| Crystal | Symmetry | Case | Method | Remark | Result | experiment |
|---|---|---|---|---|---|---|
| MoCrAlC | P6_3mc, #186 | neutral point defect Al_Mo, 32-atom cell | PBEsol | - | density of states within about 0.4 eV of the Fermi energy 0.711 states/eV per atom; spin polarisation near the Fermi level 6.95 %; cell spin magnetic moment 1.913 Bohr magnetons; largest atomic spin magnetic moment 0.484 Bohr magnetons | - |
| ordered In0.5Ga0.5S0.5Se0.5 | P3m1, #156 | 2D sheet, 2 layers | PBE+D3 | - | hole effective mass (harmonic mean over directions) 0.392 m_e | - |
| Zr2Rh | I4/mcm | neutral Zr-on-Rh antisite, 24-atom cell | PBEsol | - | density of states within about 0.4 eV of the Fermi energy 1.220 states/eV per atom | - |
| quartz-type germanium oxide | - | - | rigid-ion Morse (force field) | - | volume 16.6 Å^3/atom | volume 13.53 Å³/atom (diffraction) |
| rhombohedral lanthanum aluminum oxide | R-3c, #167 | - | PBE | - | volume 11.2 Å^3/atom | volume 10.85 Å³/atom (diffraction) |
| Ti2HfCN2 | I4/mmm, #139 | - | PET-MAD-S 1.6 (machine-learned potential) | without LO-TO splitting | maximum zone-center phonon frequency (no LO-TO splitting) 617 1/cm | - |
| Fe2CoNi(001) surface | Cmcm, #63 | 4.1 Å film | PET-OMat-S (machine-learned potential) | - | E_surf 2.01 J m⁻² | - |
| zinc-blende tin monocarbide(110) surface | - | 5.3 Å film, hydrogen-capped | PBEsol | - | valence band maximum below the vacuum level 4.68 eV | - |
| ordered InTe0.5Se0.5 | R3m, #160 | 2D sheet, 1 layer | PBE+D3(BJ) | - | cleaving energy 0.32 J m⁻² | - |
| ordered Sc0.4In0.2Ga0.4N | Cm, #8 | - | r²SCAN+D3(BJ) | - | electron effective mass m* 0.22 m_e | - |
| CuSnO2 | P4mm | sheet, 1 layer | LDA | doubtful | cleaving energy 0.27 J m⁻² | - |
| GaTa4Se8 | F-43m | (001) surface, 15.5 Å film | PBE | doubtful: it includes the strain energy of another functional's geometry | E_surf 0.26 J m⁻² | - |